DFT results

| crystal | symmetry | method | r2SCAN-calculated ε_inf | measured |
|---|---|---|---|---|
| KF | Fm-3m | DFT-r2SCAN | 1.95 | electronic permittivity = 1.85 |
| Ba3Mo2O9 | R-3c | DFT-r2SCAN | 4.05 | - |
| hexagonal LiI | - | DFT-r2SCAN | 3.07 | LiI (Fm-3m): electronic permittivity = 3.8 (tabulated) |
| Ag5Au3S4 | P1 | DFT-r2SCAN | 8.01 | - |
| InGeTe3 | P-31m | DFT-r2SCAN | 10.69 | - |
| KScHBP2O9 | P-1 | DFT-r2SCAN | 2.64 | - |
| MgAl10O16 | Cm | DFT-r2SCAN | 2.98 | - |
| ordered Cd0.5Zn0.5Se | P-4m2 | DFT-r2SCAN | 6.52 | - |
| Al2Se3 | Cc | DFT-r2SCAN | 5.34 | - |
| K4Bi2O5 | P-1 | DFT-r2SCAN | 3.32 | - |
| CaSc2O4 | Pnma | DFT-r2SCAN | 4.21 | - |
| SnSi15S32 | I-4 | DFT-r2SCAN | 4.64 | - |